compound & space group & case & functional & calculated band gap [eV] & measured \\
\hline
Sn3Ge3SeS2Te3 & Cm & (010) surface, 6.2 Å film & HSE06@PBE & 0.87 & - \\
Ga$_{2}$AlAs$_{3}$ & Cm & - & HSE06@PBE & 1.50 & - \\
GaInO$_{3}$ & R3 & - & HSEsol & 3.22 & GaInO3 (β-Ga2O3 type, C2/m): band gap 3.3 eV (approximate) \\
copper indium selenide (CuInSe$_{2}$) & R3m & (11-20) face, 6.1 Å thick & PBEsol & 0.25 & bulk CuInSe2 (chalcopyrite, I-42d): band gap 1.04 eV (single crystal, 300 K, spectroscopic ellipsometry) \\
caesium chloride (CsCl) & - & slab model of the (001) surface, ~14 Å thick, outermost Cs replaced by Tl & SCAN & 3.80 & - \\
aluminium oxide (Al$_{2}$O$_{3}$) & R-3 & (11-20) face, 9.7 Å thick & HSE06@PBE & 5.43 & bulk Al2O3 (R-3c): band gap 8.8 eV \\
AlBNP (11-20) & P3m1 & 9.5 Å thick & WC & 1.58 & - \\
Sr$_{2}$HfSnO$_{6}$ & P4/m & - & PBEsol & 3.51 & - \\
B3 aluminum monophosphide & - & - & GW (G0W0 from PBE) & 2.25 & band gap 2.42 eV (298 K) \\
W$_{2}$MoGe$_{6}$ & C222 & - & PBEsol & 0.00 & - \\
MgZn$_{3}$Cd$_{2}$O$_{6}$ & Cm & - & HSE06 & 2.09 & - \\
As2S3 & P21/c & sheet, 1 layer & PBEsol & 1.96 & bulk As2S3 (monoclinic alpha (orpiment), P21/c): band gap 2.7 eV (optical absorption) \\
CaZn$_{2}$Cu$_{3}$ & Cmmm & - & vdW-DF-cx & 0.00 & - \\
alpha-cristobalite GeO2 & P41212 & (001) surface, 9.0 Å film & HSE06@PBE & 4.07 & bulk GeO2 (rutile, P42/mnm): optical gap 5.35 eV (direct-allowed transition) \\
L21 ZrCu$_{2}$Al & - & - & PBEsol & 0.00 & - \\
rock-salt ZnO & Fm-3m & - & PW91 & 0.97 & ZnO (P63mc): band gap 3.37 eV (powder, 10 K, photoluminescence) \\